According to GGA-PBEsol, orthorhombic Ag5CdHf6 (Cmm2) has an energy of formation of -0.1 eV per atom.
According to r2SCAN meta-GGA, cubic Cu3AsS4 (P-43m) (at 0.5 GPa) has a density of states within about 0.2 eV of the Fermi level of 0.267 states/eV per atom.
According to GGA-PBEsol, orthorhombic Mo9TiTa2 (Immm) has a bulk modulus of 255 GPa.
At the r2SCAN meta-GGA level, rhombohedral ordered In0.5Al0.5Te (R-3m) shows a resistivity times mean free path, ρλ (in the basal plane) of 56.89 10⁻¹⁶ Ω m² and a resistivity times mean free path, ρλ (along c) of 37.78 10⁻¹⁶ Ω m².
According to HSE06 hybrid DFT, CuAu2AsTe4 (I-42m) has a lowest optical phonon at the zone centre (negative if imaginary) of 31.16 cm⁻¹.
At the PET-OMat-S (machine-learned potential) level, HgZn4Te5 (I-4m2) (remark: without LO-TO splitting) shows a top optical phonon of 185 cm⁻¹.
According to HISS, hexagonal Zn3Rh2La (P6/mmm) (under uniaxial strain of +1% in the [1-100] direction) has a calculated band gap of 0.0 eV.
According to SCAN, tetragonal ordered Sc0.2Al0.8N (I-4m2) has a mean electron mass of 0.49 electron masses.
At the r2SCAN meta-GGA level, orthorhombic SnRu6Zr3Ge2 (Immm) shows a highest zone-centre vibration of the computed cell of 255.9 cm⁻¹ and an energy of mixing from ZrRu2Sn and ZrRu2Ge in the Fm-3m structure of 11.39 meV/atom.
According to GGA-PBEsol, orthorhombic Nb2CN (Cmc2_1) has a calculated band gap of 0.0 eV.
According to GGA-PBEsol, rhombohedral Mo3CP2 (R32) has a density of states within about 0.4 eV of the Fermi level of 0.431 states/eV per atom, a shear modulus (Hill average) of 143.6 GPa, a Young's modulus (Hill average) of 365.5 GPa, a highest zone-centre vibration of the computed cell of 475.9 cm⁻¹, an energy of mixing from MoP and MoC in the P-6m2 structure of 180.9 meV/atom and a Poisson's ratio (Hill average) of 0.272.
At the r²SCAN-L level, Z phase (CrTaN) shows a density of states within about 0.2 eV of the Fermi level of 0.372 states/eV per atom.
At the GGA-PBEsol level, orthorhombic AuRb2Cl (Cmcm) (+2.4% [010] uniaxial strain, lateral dimensions fixed) shows a lowest optical phonon at the zone centre (negative if imaginary) of 23.69 cm⁻¹.
At the GW (G0W0 from HSE06) level, thortveitite-type Ca2As2O7 shows a calculated smallest direct gap of 7.301 eV.
At the DFT-LDA level, cubic IrMo3 (Pm-3n) (at 7.5 GPa) shows a volume of 15 Å³ per atom.
At the HSE06 hybrid DFT level, zinc-blende MgSe (F-43m) shows a calculated band gap of 3.7 eV. In the lab, it shows a band gap of 4.05 eV (zinc blende, 300 K).
According to DFT-LDA, Hf2SnS4Se2 (P-3m1) (+1.8% shear strain between [0001] and [1-100]) has a calculated smallest direct gap of 0.877 eV.
At the HSE06 hybrid DFT level, Ca3Cd2P4 (C2/m) shows a bulk modulus of 56 GPa.
At the PET-OMat-S (machine-learned potential) level, tetragonal AgYLaSc (P4mm) shows a bulk modulus of 38 GPa.
According to PET-OMat-S (machine-learned potential), ScHfN2 (P63/mmc) has an energy of formation of -1.9 eV per atom.
According to MACE-MPA-0 (machine-learned potential), orthorhombic TiLi2Cs2Te4 (C222) has a bulk modulus of 15 GPa.
At the WC level, tetragonal Ru2YGeSi (I4mm) (biaxial ε∥ = +1%, (001) plane) (remark: doubtful: the average over energy may be far from the value at the Fermi level itself, and can even change the other way) shows a density of states within about 0.2 eV of the Fermi level of 0.486 states/eV per atom.
At the PET-OMAD-S (machine-learned potential) level, Ag (biaxial ε∥ = +1.5%, (110) plane) shows an energy relative to the unstrained cell of 4.021 meV/atom and a mean in-plane stress, positive in tension of 2.559 GPa.
According to r2SCAN meta-GGA, tetragonal ZnCuSr2O4 (P4/mmm) has a volume of 16 Å³ per atom.
At the HSE12s level, orthorhombic Sn3FeCo2 (Cmmm) (remark: not the ground state) shows a net moment of 1.2 μB per atom.
At the GGA-PBEsol level, CaF2-type CoSi2 (biaxial ε∥ = +2%, (111) plane) shows a resistivity times mean free path, ρλ (in the basal plane) of 9.550 10⁻¹⁶ Ω m², a resistivity times mean free path, ρλ (along c) of 9.180 10⁻¹⁶ Ω m², an energy relative to the unstrained cell of 11.30 meV/atom and a mean in-plane stress, positive in tension of 6.848 GPa.
At the GGA-PBEsol level, wurtzite BeO (P6_3mc) (biaxial ε∥ = -2%, (10-10) plane) shows a volume of 7 Å³ per atom. Measurements on unstrained BeO (P63mc) find a volume of 6.90 Å³/atom (diffraction).
At the r2SCAN meta-GGA level, ScCu5 (F-43m) shows an energy of formation of -0.2 eV per atom.
According to GGA-PBEsol, tetragonal NiAuIrTa (I-4m2) has an elastic constant C13 of 209.0 GPa, an elastic constant C33 of 402.2 GPa, an elastic constant C44 of 132.1 GPa, a Poisson's ratio (Hill average) of 0.317, a longitudinal speed of sound in a polycrystal of 4.824 km/s and a transverse speed of sound in a polycrystal of 2.498 km/s.
According to optB88-vdW, B2 NiAl (Pm-3m) (+1% uniaxial strain along [110]) has a lowest optical phonon at the zone centre (negative if imaginary) of 269.9 cm⁻¹.
At the TM level, orthorhombic RuN2 (Pnnm) shows a density of states within about 0.4 eV of the Fermi level of 0.452 states/eV per atom.
According to r2SCAN meta-GGA, monoclinic Ga5N2PAs2 (Cm) has an energy of formation of -0.3 eV per atom.